Calculated properties

With r2SCAN+U, we obtain for SrCrF4 (I4/mcm) a volume of 15 A^3/atom. In the lab, SrCrF4 (I4/mcm) shows a volume of 14.64 Å³/atom (diffraction). With DFT (PBE), we obtain for trirutile Cr2TeO6 a volume of 11 A^3/atom. Experiment gives it a volume of 10.35 Å³/atom (diffraction).